DFT results

Within MACE-MPA-0 (machine-learned potential), PbGe₉ in R3m is found to have a bulk elastic modulus of 63 GPa.
In₂Al₂PSb₃ in P3m1 (at the lattice parameters of In₂Ga₂PSb₃) was studied in hybrid DFT (HSE06), where its lowest zone-center optical phonon frequency (negative if imaginary) equals 34.37 cm-1.
MgCd₃SeS₃ in R3m was studied in DFT-LDA, where its direction-averaged hole mass mh (harmonic mean) equals 0.352 m_e, its frequency of the highest optical mode at Γ in the computed cell equals 339.1 cm-1 and its MgCd₃S₄–MgCd₃Se₄ mixing energy (P4̄3m endmembers as reference) equals 4.510 meV per atom.
MgSe in P4₂/mnm (+1.6% biaxial strain parallel to (100), zero out-of-plane strain) was studied in PBEsol+D4, where its strain energy Es equals 4.281 meV per atom and its average in-plane normal stress (+ tensile, − compressive) equals 1.571 GPa.
3R-TaS₂ (-2% [0001] uniaxial strain) was studied in optB88-vdW, where its lowest zone-center optical phonon frequency (negative if imaginary) equals 224.1 cm-1.
Within DFT (r2SCAN), La₄Cd₃Ga in R3̄m (at the lattice parameters of La₄Zn₃Ga) (remark: without LO-TO splitting) is found to have a highest phonon wavenumber at q = 0 (without LO–TO splitting) of 138 cm-1.
Within PBEsol+D3(BJ), K₂AgCuTe₂ in P6̄m2 (remark: doubtful: it relaxed to a cell whose proportions differ from the given one's by over 8%) is found to have an E_form of -0.49 eV/atom.
BaCu₂Al in P6₃/mmc was studied in hybrid DFT (HSE06), where its DOS near EF (about ±0.2 eV) equals 0.479 states/eV per atom.
Li₃AgCl₄ in R3m (+2% biaxial strain parallel to (0001), zero out-of-plane strain) was studied in evGW@r2SCAN, where its calculated minimum direct energy gap equals 6.000 eV.
Within MACE-MPA-0 (machine-learned potential), Pb2Sn2SSe3 in Pmm2 is found to have an E_form of -0.49 eV/atom.
Within rVV10, GaSnSe in C2/m is found to have a volumetric mass density of 4.979 g/cm³, a ⟨dNN⟩ of 2.635 Å and an average distance from Sn to its 4 nearest neighbors of 2.752 Å.
SrLiBi in P6₃/mmc was studied in mTASK, where its direction-averaged hole mass mh (harmonic mean) equals 0.238 m_e.
Ba₂SrCaSe₄ in P2/m (at the lattice parameters of Ba₂SrCaTe₄) was studied in DFT (PBEsol), where its calculated VBM–CBM gap equals 2.11 eV.
Mg₂PtAg in P4/mmm was studied in WC, where its DOS near EF (about ±0.2 eV) equals 0.350 states/eV per atom and its average band velocity magnitude at EF equals 7.993 10⁵ m/s.
Within hybrid DFT (HSE06), Rb₂NaLiZn₂Se₄ in C222 is found to have a calculated minimum direct energy gap of 2.591 eV.
Within rev-vdW-DF2, GaAl₄P₂As₃ in I4̄m2 (-0.75% [110] uniaxial strain) is found to have a strain energy Es of 0.306 meV per atom and a tension-positive uniaxial stress of -0.573 GPa.
Within MACE-MPA-0 (machine-learned potential), W₈SiGe₃ in P422 is found to have an average volume per atom of 14.7 Å^3/atom.
Within hybrid DFT (HSE06), HgRhNiIn in F4̄3m (at the lattice parameters of MgRhNiIn) is found to have a DOS near EF (about ±0.2 eV) of 0.259 states/eV per atom, a spin polarization P close to the Fermi level of 30.70 % and a highest spin moment of any atom of 0.354 Bohr magnetons.
Within PET-OMAD-S (machine-learned potential), Ta₂Nb₄Mo₃W₃ in I4/mmm is found to have a GH of 58.47 GPa, a Young's modulus E in the Hill approximation of 160.8 GPa, a frequency of the highest optical mode at Γ in the computed cell of 239.6 cm-1, a TaNb₂Mo₃–TaNb₂W₃ mixing energy (P4/mmm endmembers as reference) of 0.568 meV per atom, a polycrystalline Poisson's ratio ν (Hill average) of 0.375 and a polycrystalline P-wave velocity of 4.696 km/s.
MoN in P6₃/mmc (under 4.5 GPa pressure) was studied in hybrid DFT (HSE06), where its average volume per atom equals 9.7 Å^3/atom. When MoN (P63mc) at ambient pressure is measured, the volume is 10.01 Å³/atom (diffraction).
GaGe₃C₃N in Pm was studied in AM05, where its orientationally averaged electronic relative permittivity εr,∞ equals 7.344 and its directionally averaged long-wavelength refractive index equals 2.710.
Sr₂PdCuP₂ in P6̄m2 was studied in DFT (r2SCAN), where its DOS near EF (about ±0.2 eV) equals 0.195 states/eV per atom.
Within DFT (PBEsol), Na₂Ga₂Se₃Te in C2 is found to have an E_form of -0.75 eV/atom.
Y₂Cu₂Zn in Immm was studied in HSE03, where its DOS near EF (about ±0.2 eV) equals 0.668 states/eV per atom.
Within DFT (r2SCAN), BaSrCu₂ in P4/mmm (at the lattice parameters of BaSrZn₂) is found to have a bulk resistivity at room temperature of 55.8 μΩ-cm.
PdNi3Ge2 in P4mm was studied in DFT (r2SCAN), where its calculated VBM–CBM gap equals 0.00 eV.
ZrMoSe3Te in P3m1 (-0.5% biaxial strain in the (0001) plane) was studied in DFT-LDA, where its average volume per atom equals 22.4 Å^3/atom.
Within r2SCAN+D3(BJ), Mo₂SSe₂Te in Pm (+2% biaxial strain parallel to (001), zero out-of-plane strain) is found to have a lowest zone-center optical phonon frequency (negative if imaginary) of 101.9 cm-1.
Within hybrid DFT (HSE06), MgCuO₂ in Cmme (+3% [010] uniaxial strain) is found to have a lowest zone-center optical phonon frequency (negative if imaginary) of -273.4 cm-1.
Within hybrid DFT (HSE06), Sn₂Si in C2/m is found to have an average volume per atom of 29.3 Å^3/atom.
AgScZr₂ in P4mm was studied in MACE-MPA-0 (machine-learned potential), where its bulk elastic modulus equals 79 GPa.
Within DFT (r2SCAN), Sc₂ZnGeO₆ in R3 (shear strain of +3.6% between the [112̄0] and [11̄00] directions) is found to have a strain energy Es of 3.359 meV per atom and a shear stress of 2.771 GPa.